Calculated properties

ZnVO₃ (No. 9) by r2SCAN -> calculated least direct gap 0.23 eV
OsBeSi (No. 107) by r2SCAN+rVV10 -> volume 11.2 Å³ per atom
Na₂CuAuO₄ (No. 10), temperature: 300 by Boltzmann equation in PET-MAD, on a structure that the potential relaxed and DFT didn't -> mean lattice thermal conductivity at 300 K by the Boltzmann equation in a learned potential 10.47 W/(m K), lattice thermal conductivity in its best direction at 300 K by the Boltzmann equation in a learned potential 24.20 W/(m K), lattice thermal conductivity in its worst direction at 300 K by the Boltzmann equation in a learned potential 2.45 W/(m K), ratio of the best direction's lattice thermal conductivity to the worst's at 300 K by the Boltzmann equation in a learned potential 9.90, mean lattice thermal conductivity with one isotope of each element at 300 K by the Boltzmann equation in a learned potential 10.52 W/(m K), mean width of the phonons, as a share of their frequency, at 300 K by the Boltzmann equation in a learned potential 2.89 %
Si2Te3 (C2/m) by r2SCAN -> density 3.94 g/cm³, energy above competing phases 27 meV/atom, cohesive energy 3.33 eV/atom; vs experiment: Si2Te3 (P-31c): density 4.39 g/cm³
NaCaBrCl₄ (No. 62) by HSEsol -> volume 29.8 Å³ per atom
Cd₃Te₂S (No. 157), carriers: both by HSE06 -> least vertical distance from the holes' band to the next, near its edge, in HSE06 0.28 eV, mean mass of the heavier carrier in HSE06 0.36 mₑ
Ta₂NiRu₃Zn₂ (No. 224) by r2SCAN -> volume 14.2 Å³ per atom
Ga₄GeSi₂As₆Se₃ (No. 5) by r2SCAN -> bulk modulus 52 GPa
Tl₂SrTe₂ (No. 129) by HSE06 -> calculated least direct gap 0.85 eV, calculated band gap with spin-orbit coupling 0.24 eV
BeAlB (No. 216), temperature: 300 by r2SCAN -> share of the heat-carrying phonons' scattering that is by four-phonon collisions at 300 K by the Boltzmann equation in r2SCAN 4.8 %, free path beyond which half of the heat is carried at 300 K by the Boltzmann equation in r2SCAN 68.3 nm, rise in the lattice thermal conductivity in r2SCAN at 300 K with one isotope of each element 1.5 %
Ca₅IBr₄F₅ (No. 85) by r2SCAN+rVV10 -> density 3.91 g/cm³, energy above competing phases 3 meV/atom, cohesive energy 4.80 eV/atom
KTaO2F (P3121) by r2SCAN -> least plasma energy over polarisations 3.60 eV, ratio of the second-greatest to the greatest of the three principal plasma energies 1, share of sunlight that a flat surface absorbs 40 %, transmittance of daylight through a film 10 nm thick 89 %, plasmonic quality −ε1/ε2 at 633 nm 1.66, reflectance at 633 nm 62 %
Mn₆TeO₁₂ (No. 148), temperature: 300 by Boltzmann equation in r2SCAN (remark: without scattering by spins) -> mean lattice thermal conductivity at 300 K by the Boltzmann equation in r2SCAN 5.59 W/(m K), lattice thermal conductivity in r2SCAN at 300 K in the worst direction 3.91 W/(m K), ratio of the lattice thermal conductivity in r2SCAN at 300 K in the best direction to that in the worst 1.6
wolframite-type gallium tantalate by r2SCAN -> magnetic moment 0.00 μB per atom
Nb2PdTe6 (P-31m) by r2SCAN+rVV10 -> volume 27.8 Å³ per atom
strontium gallate (No. 5) by r2SCAN -> Fröhlich coupling α of the electrons 2.53, binding of the electrons' large polaron 118.1 meV, mass of the electrons' large polaron 0.611 mₑ, Fröhlich coupling α of the holes 5.50, binding of the holes' large polaron 278.3 meV, mean energy of the longitudinal polar phonons 45 meV
Ra₂SiSb₄ (No. 122), temperature: 300 by derived from AMSET without the carriers' screening of phonons (r2SCAN's bands fitted to HSE06's, with spin-orbit coupling), and from the phonons' Boltzmann equation (r2SCAN) -> peak figure of merit with electrons at 300 K for the calculated lattice 0.31
beryllium chloride (No. 122) by HSE06 -> calculated band gap 7.71 eV
InSi₂P (No. 31) by r2SCANh -> volume 22.5 Å³ per atom
Sr₃Fe₂Si₃O₁₂ (No. 230) by r2SCAN+U -> largest atomic moment 4.08 μB, magnetisation 0.00 T, lead of parallel spins over the best other order -8 meV per magnetic atom
Lu₂ZnS₄ (No. 227) by r2SCAN+rVV10 with independent particles and HSE06's gap -> spread of the onset of absorption between polarisations 0.00 eV, electronic permittivity by independent particles 5.87, limiting solar efficiency of a film 500 nm thick 10.8 %, absorption coefficient at 589 nm 0.47 per μm
beryllium imide (No. 164) by r2SCAN+rVV10 -> shear modulus 29 GPa, Young's modulus 76 GPa
Mg₄Ru₃OsB₁₆ (No. 6) by r2SCAN+rVV10 -> magnetic moment 0.00 μB per atom
aragonite CaCO3 (Pnma) by r2SCAN -> bulk modulus 77 GPa; vs experiment: bulk modulus 66.5 GPa (high-pressure X-ray diffraction)